trigonal Te (P3_121) by GGA-PBEsol (remark: doubtful) => C44 45.70 GPa, Poisson's ratio (Voigt–Reuss–Hill average) 0.237, vL (polycrystal) 3.202 km s⁻¹, aggregate shear-wave velocity VS 1.881 km s⁻¹, θD from elastic constants 195.4 K [observed: C44 = 31.4 GPa (trigonal, single crystal), Poisson's ratio = 0.33 (hexagonal), longitudinal speed of sound = 2610 m/s, transverse speed of sound = 1.41 km/s (polycrystal, 98% dense, ultrasonic pulse-echo), Debye temperature = 153 K (low temperature limit)]